compound	space group	case	expt.	functional	result
indium gallium phosphide (In2Ga5P7)	No. 160	uniaxial [0001] strain of +3%	-	HSE06	calculated direct band gap 1.548 eV
aluminum tungsten nitride (AlWN3)	No. 26	-	-	HSE06	calculated direct band gap 2.580 eV; median energy of optical excitations 6.075 eV
MgZnAg4Si2S8	Amm2	-	-	HSE06	calculated direct band gap 2.453 eV
lead lanthanum oxide (PbLa2O4)	No. 227	-	-	r2SCAN	calculated direct band gap 3.408 eV
AlBNP	No. 12	at 5 gigapascals	-	vdW-DF2	calculated direct band gap 1.889 eV
ordered GaSe0.5S0.5	No. 10	uniaxial [010] strain of +0.5%	-	optB86b-vdW	calculated direct band gap 1.611 eV
K2TeAt6	No. 87	-	-	HSE06	calculated direct band gap 1.973 eV; directionally averaged hole effective mass (harmonic mean) 0.654 m0
C2H8FN4O4P	No. 9	uniaxial [001] strain of -1%	-	rVV10	calculated direct band gap 4.886 eV
Rb2LiI3Br6	No. 12	-	-	PBEsol	calculated direct band gap 1.655 eV
lead(II) oxide	No. 186	-	PbO (P4/nmm): smallest direct gap 2.84 eV (300 K, optical absorption)	HSE06	calculated direct band gap 2.602 eV
sodium gold carbide (NaAuC2)	No. 123	(001) biaxial strain, ε∥ = +2%, ε⊥ = 0	-	SCAN+rVV10	calculated direct band gap 1.196 eV
RbSeO2F	No. 11	under biaxial strain of -1.6% in the (001) plane	-	HSE03	calculated direct band gap 4.907 eV
C2H3P	Cmc21	-	-	HSE06+D3	calculated direct band gap 4.659 eV; directionally averaged hole effective mass (harmonic mean) 2.486 m0
Ag2GeS3	Cc	-	Ag2GeS3 (Cmc21): smallest direct gap 2.13 eV (powder, UV-vis diffuse reflectance)	HSE06	calculated direct band gap 1.582 eV
C11H24Cl6In2Te2	P-1	-	-	r2SCAN+D3(BJ)	calculated direct band gap 3.901 eV
GaTeS	P21/c	-	-	HSE06	calculated direct band gap 0.852 eV
Ga3Al5N8	Pm	Pm order with 58% unlike pairs	-	PBE0@PBE	calculated direct band gap 5.311 eV
ordered In0.5Al0.5P	No. 156	lattice fixed to that of InAlAs2	In0.5Al0.5P (alloy, F-43m): smallest direct gap 2.69 eV (film, 5 K)	AK13	calculated direct band gap 2.097 eV
LuCuSSe	No. 12	-	-	HSE06	calculated direct band gap 2.399 eV
Rb4TeSSe4	Cm	+1.6% biaxial strain in the (100) plane	-	DD-RSH-CAM	calculated direct band gap 2.351 eV
aluminum nitride	-	+3.38% shear deformation between [11-20] and [1-100]	unstrained AlN (P63mc): band gap 6.23 eV (300 K)	HSE06	calculated direct band gap 5.609 eV; directionally averaged hole effective mass (harmonic mean) 0.685 m0; ΔE vs. the undeformed cell 4.932 meV atom⁻¹; τ 4.494 GPa
arsenic monoselenide	No. 14	at 2 gigapascals	-	ωB97X	calculated direct band gap 6.339 eV
4H-silicon carbide	-	input structure in space group P63mc	SiC (cubic, F-43m): smallest direct gap 6.0 eV (300 K)	HSE06	calculated direct band gap 4.377 eV
C4H6N2Te4	No. 2	at 1 gigapascals	-	r2SCAN+D3(BJ)-ATM	calculated direct band gap 0.941 eV